Computed values

According to DFT-PBEsol, Hf₄TiCN₄ (R3m, #160) (-3% (0001) biaxial strain) has a (0001) out-of-plane strain of 2.428 %.
At the DFT-r2SCAN level, HfCoNi₂Si₄ (Pm, #6) shows a DOS within ~0.2 eV of E_F of 0.427 states/eV per atom.
According to DFT-PBE, W2TeO9 (Imma) (Imma order with 67% unlike pairs) has a calculated band gap E_g of 1.57 eV.
At the DFT-PBE level, Y2Sc3N5 (R-3m) (-1.5% biaxial strain in the (0001) plane) shows a (0001) out-of-plane strain of 0.674 %.
At the rev-vdW-DF2 level, Zn₂GeS₃ (P3m1, #156) shows a lattice parameter a of 3.826 Å, a c-axis lattice parameter of 10.52 Å, a density ρ of 3.732 g cm⁻³ and a nearest-neighbor distance averaged over all atoms of 2.376 Å.
According to DFT-PBEsol, MgZrN2 (R-3m) has a cell volume per atom of 11.3 Å3/atom.
At the DFT-PBEsol level, Sb (antimony) (P4/mmm, #123) shows a cell volume per atom of 28.7 Å3/atom. As measured, Sb (R-3m) has a volume of 30.20 Å³/atom (diffraction).
At the DFT-r2SCAN level, PbSiC₂ (R3m, #160) (lattice fixed to that of SnSiC₂) shows a calculated minimum direct band gap of 1.295 eV.
At the DFT-PBEsol level, AlGa2N3 (Cmc21) (+2.4% uniaxial strain along [010]) shows a lowest optical phonon frequency at Γ (imaginary shown as negative) of 151.1 1/cm, a direction-averaged optical dielectric constant of 5.383 and a mean long-wavelength refractive index of 2.320.
According to DFT-r2SCAN, Si₈Ge₃C₃Sn₂ (P3m1, #156) (-1% [0001] uniaxial strain) has a cell volume per atom of 18.4 Å3/atom.
According to HSE06@PBE, a sheet of InTe (indium monotelluride) has an ionisation energy of 5.30 eV.
At the GW (G₀W₀@PBE) level, LiF₂H (R3̄m, #166) (-2% (0001) biaxial strain) shows a calculated minimum direct band gap of 12.72 eV.
At the DFT-PBEsol level, Pb₂P₂O₇ (lead pyrophosphate) (P2₁/c, #14) (+1.5% (001) biaxial strain) shows a calculated band gap E_g of 3.81 eV.
According to DFT-PBE, CoNiSi₄ (P4/mmm, #123) (+1% (001) biaxial strain) has a cell volume per atom of 13.2 Å3/atom.
At the DFT-PBEsol level, Bi₂YAlO₆ (P4/mmm, #123) shows a heat of formation of -1.86 eV atom⁻¹.
According to rev-vdW-DF2, Re₂N₃F₃ (C2, #5) (+1.5% [001] uniaxial strain) (remark: doubtful) has a DOS within ~0.2 eV of E_F of 0.126 states/eV per atom.